Computed values

HfZrSbAs [P6̄m2, #187]
functional: DFT (PBEsol)
electronic DOS in a window of about ±0.4 eV centered on the Fermi energy: 0.282 states/eV per atom

BaSrAu2S2F2 [P4mm]
functional: vdW-DF2
cell volume per atom: 22 Å³ per atom

antifluorite K₂ReCl₆, ε_[001] = +3%, uniaxial
functional: DFT (PBEsol)
remark: not the ground state
cell volume per atom: 26 Å³ per atom
experimental value: unstrained K2ReCl6 (Fm-3m): volume 26.64 Å³/atom (diffraction)

CaAuCdGe₂ [I4̄m2, #119]
functional: MACE-MPA-0 (machine-learned potential)
VRH shear modulus G: 15.32 GPa
Hill Young's modulus EH: 42.53 GPa
stiffness matrix element C11: 90.92 GPa
stiffness matrix element C12: 41.18 GPa
stiffness matrix element C13: 51.94 GPa
stiffness matrix element C33: 99.42 GPa

TiSiGe [P2/c, #13], (010) in-plane biaxial strain of -4.5%, no out-of-plane cell relaxation
functional: DFT (PBEsol)
electronic DOS in a window of about ±0.4 eV centered on the Fermi energy: 0.359 states/eV per atom
E_strained − E_unstrained: 70.96 meV per atom
average in-plane stress (σxx + σyy)/2 (tensile > 0): -19.35 GPa

SnSi₃O₈ [C2, #5], under biaxial strain of +3% in the (001) plane
functional: DFT (PBEsol)
cell volume per atom: 17 Å³ per atom

Pt₃Cu₇ [Amm2, #38]
functional: DFT (PBEsol)
calculated band gap Eg: 0.0 eV

Nb₃B₂ [P4/mbm, #127]
functional: DFT-LDA
electronic DOS in a window of about ±0.2 eV centered on the Fermi energy: 0.298 states/eV per atom

YbMnSb₂ [P4/nmm, #129], up-up-down-down spin configuration
functional: r2SCAN meta-GGA
remark: 4f levels left out
calculated band gap Eg: 0.0 eV

Ta₃W [Immm, #71]
functional: HSE06 hybrid DFT
cell volume per atom: 17 Å³ per atom

CuNCO [Pm, #6]
functional: rev-vdW-DF2
longitudinal acoustic velocity (polycrystalline average): 3.757 km/s
transverse sound velocity vt of the polycrystalline aggregate: 1.949 km/s
elastic-constant Debye temperature TD: 289.4 K

Bi₆O₈S [R3̄, #148]
functional: SevenNet-l3i5 (machine-learned potential)
cell volume per atom: 19 Å³ per atom

BaSrCa₂S₈ [P422, #89]
functional: DFT (PBEsol)
lowest optical-branch frequency at the BZ center (negative for an imaginary mode): 68.83 cm⁻¹

WCoCu₄ [F4̄3m, #216]
functional: r2SCAN meta-GGA
net spin moment: 0.2 μB per atom

Ba₂BiNbO₆ [R3, #146]
functional: r2SCAN+rVV10
formation enthalpy: -2.7 eV atom⁻¹

NbRh₂Co [P4/mmm, #123]
functional: DFT (PBEsol)
stiffness matrix element C13: 201.3 GPa
stiffness matrix element C33: 426.5 GPa
stiffness matrix element C44: 184.7 GPa
Hill-averaged Poisson ratio: 0.263
longitudinal acoustic velocity (polycrystalline average): 6.577 km/s
transverse sound velocity vt of the polycrystalline aggregate: 3.731 km/s

SbB₃N₂P₂ [P3m1, #156]
functional: MACE-MPA-0 (machine-learned potential)
remark: doubtful: it relaxed to a cell whose proportions differ from the given one's by over 8%
cell volume per atom: 13 Å³ per atom

Cd₅PbS₅Te [P3m1, #156]
functional: M08-HX
calculated band gap Eg: 3.1 eV

α-cristobalite GeO₂
functional: DFT (PBEsol)
me*: 0.45 mₑ

SrSnSe₂ [Cm, #8]
functional: DFT (PBEsol)
formation enthalpy: -1.3 eV atom⁻¹

LuNi₂ Laves phase, same cell size and shape as PuNi₂
functional: LDA (VWN)
electronic DOS in a window of about ±0.2 eV centered on the Fermi energy: 0.615 states/eV per atom
largest on-site spin moment: 0.000 Bohr magnetons

BaRuSbO₆ [P312, #149]
functional: HSE12s
largest on-site spin moment: 2.258 Bohr magnetons

Zr3AlN [Cmcm], +1.6% biaxial strain in the (010) plane, other dimensions held
functional: DFT (PBEsol)
electronic DOS in a window of about ±0.2 eV centered on the Fermi energy: 0.603 states/eV per atom
E_strained − E_unstrained: 9.021 meV per atom
average in-plane stress (σxx + σyy)/2 (tensile > 0): 5.268 GPa

Fe₁₃Ge₃ [Pm3̄m, #221], ε_[111] = -1.5%, uniaxial
functional: HSE06 hybrid DFT
net spin moment: 2.3 μB per atom

W₃Ir₂Ni [P4/mmm, #123]
functional: r2SCAN meta-GGA
stiffness matrix element C33: 492.6 GPa
stiffness matrix element C44: 209.3 GPa
Hill-averaged Poisson ratio: 0.285
longitudinal acoustic velocity (polycrystalline average): 5.342 km/s
transverse sound velocity vt of the polycrystalline aggregate: 2.928 km/s
elastic-constant Debye temperature TD: 400.2 K

Mg2RuH6 [Fm-3m], at 12 GPa
functional: MS2
cell volume per atom: 7 Å³ per atom

CaC2-type YC₂, ε_[110] = -1%, uniaxial
functional: TM
electronic DOS in a window of about ±0.2 eV centered on the Fermi energy: 0.257 states/eV per atom
Fermi velocity averaged over the Fermi surface: 9.221 10⁵ m/s

Ni₃Cu₃Sn₂ [Pmmm, #47]
functional: rev-vdW-DF2
remark: doubtful: it includes the strain energy of another functional's geometry
formation enthalpy: -0.1 eV atom⁻¹

Re2AlGaSi2 [I-4m2]
functional: HSE06 hybrid DFT
density: 10.83 g cm⁻³
avg. NN distance rNN: 2.556 Å
a-axis length: 6.336 Å
unit-cell parameter c: 16.05 Å

Sr₅CaMg₄ [P4/mmm, #123]
functional: PET-OMat-S (machine-learned potential)
lowest optical-branch frequency at the BZ center (negative for an imaginary mode): 35.29 cm⁻¹

Pu2Rh2In [P4/mbm], +2.4% uniaxial strain along [100]
functional: PET-OMat-S (machine-learned potential)
cell volume per atom: 21 Å³ per atom

ReCr₈ [I4/mmm, #139]
functional: PET-OMat-S (machine-learned potential)
stiffness matrix element C44: 106.9 GPa
Hill-averaged Poisson ratio: 0.265
longitudinal acoustic velocity (polycrystalline average): 6.452 km/s
transverse sound velocity vt of the polycrystalline aggregate: 3.647 km/s
elastic-constant Debye temperature TD: 527.0 K